Computed values

ordered KI$_{0.75}$Cl$_{0.25}$ (space group No. 221) was studied in DFT-PBE, where its bulk modulus equals 12 GPa. Co4 Ta1 W1 (space group No. 216) was studied in MACE-MPA-0 (machine-learned potential), where its bulk modulus equals 244 GPa. Within PET-OMat-S (machine-learned potential), Zn2PCl (space group P3m1) is found to have a bulk modulus of 23 GPa. PtGe (space group F-43m) was studied in PET-OMAD-S (machine-learned potential), where its bulk modulus equals 113 GPa. Within PET-OMat-S (machine-learned potential), In4Al2P3Sb3 (space group P3m1) is found to have a bulk modulus of 49 GPa. Within EAM (force field), Fe1 Ni2 Pt1 (space group No. 25) is found to have a bulk modulus of 181 GPa. Al2 Ga1 In1 S6 (space group No. 146) was studied in MACE-MPA-0+D3(BJ) (machine-learned potential), where its bulk modulus equals 96 GPa. Ga4TeSeS2 (space group P3m1) was studied in r²SCAN+D3(BJ), where its bulk modulus equals 31 GPa. Within DFT-r2SCAN, Ga3 Y1 (space group No. 221) is found to have a bulk modulus of 75 GPa. ordered Sn$_{0.125}$Ge$_{0.875}$ (space group No. 215) (lattice parameters set to SnSi$_{7}$ values) was studied in DFT (LDA), where its bulk modulus equals 104 GPa. Within EAM (force field), Ni2AuAg (space group P2/m) is found to have a bulk modulus of 141 GPa. Within PET-MAD-S 1.6 (machine-learned potential), SiSn (space group Pm-3m) is found to have a bulk modulus of 60 GPa. Within MACE-MPA-0 (machine-learned potential), Co1 Ir1 Ru1 W1 (space group No. 47) is found to have a bulk modulus of 321 GPa. rock-salt YBi (space group Fm-3m) was studied in optB86b-vdW, where its bulk modulus equals 58 GPa. rhombohedral bismuth selenide (space group No. 166) was studied in MACE-MPA-0+D3(BJ) (machine-learned potential), where its bulk modulus equals 38 GPa. Experiment gives it a bulk modulus of 32.9 GPa (powder, equation-of-state fit). Cs2 Nb1 O6 Sb1 (space group No. 123) was studied in MACE-MPA-0 (machine-learned potential), where its bulk modulus equals 126 GPa. Within MACE-MPA-0+D3(BJ) (machine-learned potential), Cd1 Mg3 Te6 Zn2 (space group No. 156) is found to have a bulk modulus of 45 GPa. Within MACE-MPA-0 (machine-learned potential), PdFeCo3Ni3 (space group P4mm) is found to have a bulk modulus of 188 GPa. Within DFT (LDA), CuTe (space group Fm-3m) is found to have a bulk modulus of 92 GPa. Li2 Sc2 Sn1 (space group No. 127) was studied in PET-OMat-S (machine-learned potential), where its bulk modulus equals 46 GPa. Within DFT-PBEsol, titanium nitride (space group No. 225) (lattice parameters set to ZrN values) is found to have a bulk modulus of 88 GPa. In experiments on unstrained TiN (rock-salt, Fm-3m), the bulk modulus is 318 GPa. Within optB88-vdW, H4 Pt1 Rb2 (space group No. 139) is found to have a bulk modulus of 17 GPa. Pd5 Ta1 (space group No. 216) was studied in MACE-MPA-0 (machine-learned potential), where its bulk modulus equals 193 GPa. Within PBE+D3(BJ), Hf1 O1 Si1 (space group No. 129) is found to have a bulk modulus of 189 GPa.